Computed values

According to HSE, Cs<sub>3</sub>Li<sub>3</sub>As<sub>2</sub> in #166 has a formation energy of -0.6 eV/atom.
At the rVV10 level, Zr4Te3Se in I4mm shows a formation energy of -0.9 eV/atom.
According to HSE, Mg<sub>3</sub>MnSe<sub>2</sub>Te<sub>2</sub> in #160 (remark: not the ground state) has a formation energy of -1.1 eV/atom.
At the BEEF-vdW level, In<sub>2</sub>GaAl<sub>3</sub>P<sub>6</sub> in #21 (remark: doubtful: it includes the strain energy of another functional's geometry) shows a formation energy of -0.5 eV/atom.
According to r2SCAN+SOC, Ti2Ru3 in I4/mmm (remark: doubtful: it includes the strain energy of another functional's geometry) has a formation energy of -0.5 eV/atom.
According to r²SCAN, Hf2NbC3 in P-3m1 has a formation energy of -1.0 eV/atom.
According to RPA@PBEsol, ScIr<sub>2</sub>Ga in #225 (remark: doubtful: it includes the strain energy of another functional's geometry) has a formation energy of -0.8 eV/atom.
At the LDA level, SnGeSeTe in #6 (remark: doubtful: it includes the strain energy of another functional's geometry) shows a formation energy of -0.2 eV/atom.
At the r2SCAN+SOC level, Hf<sub>3</sub>TiTa<sub>4</sub>Ge<sub>4</sub> in #107 shows a formation energy of -0.6 eV/atom.
According to r²SCAN, Hg<sub>4</sub>S<sub>2</sub>SeTe in #8 has a formation energy of -0.1 eV/atom.
According to r2SCAN+SOC, ZrTiPd<sub>2</sub>Si<sub>4</sub> in #99 has a formation energy of -0.6 eV/atom.
According to HSE, Pt<sub>3</sub>Al in #187 has a formation energy of -0.6 eV/atom. When Pt3Al (P4/mbm) is measured, the formation enthalpy is -280 kJ/mol (quoted from the de Boer 1988 and Pretorius 1991 compilations).
According to SevenNet-0+D3(BJ) (machine-learned potential), In2Ga2S3Se in Cm has a formation energy of -0.6 eV/atom.
At the PET-OMat-S (machine-learned potential) level, IrGe2 in P6/mmm shows a formation energy of 0.4 eV/atom.
At the optPBE-vdW level, LaAgPb in P63mc shows a formation energy of -0.5 eV/atom.
At the r2SCAN+D3(BJ) level, B1 AlP shows a formation energy of -0.4 eV/atom. In the lab, AlP (F-43m) shows a formation enthalpy of -39.3 kcal/mol (298 K).
At the HSE level, Ni<sub>3</sub>ZnSi<sub>2</sub> in #191 (remark: doubtful: it includes the strain energy of another functional's geometry) shows a formation energy of -0.4 eV/atom.
According to MACE-MPA-0 (machine-learned potential), LaNiSn<sub>2</sub>Ge in #107 has a formation energy of -0.6 eV/atom.
At the SOGGA level, AuCuGa<sub>2</sub>Se<sub>4</sub> in #121 shows a formation energy of -0.3 eV/atom.
According to LDA, ZrNbV<sub>2</sub>N<sub>4</sub> in #25 (remark: doubtful: it includes the strain energy of another functional's geometry) has a formation energy of -1.6 eV/atom.
According to GGA-PBEsol, Sr4P2ClBr in P2/m has a formation energy of -1.7 eV/atom.
At the r2SCAN+D3(BJ) level, HfSe<sub>2</sub>Cl<sub>2</sub> in #2 shows a formation energy of -1.5 eV/atom.
At the vdW-DF-cx level, Mg2Hg5STe6 in R3m (remark: doubtful: it includes the strain energy of another functional's geometry) shows a formation energy of -0.3 eV/atom.
At the rev-vdW-DF2 level, In<sub>4</sub>Al<sub>2</sub>NSb<sub>5</sub> in #6 shows a formation energy of 0.0 eV/atom.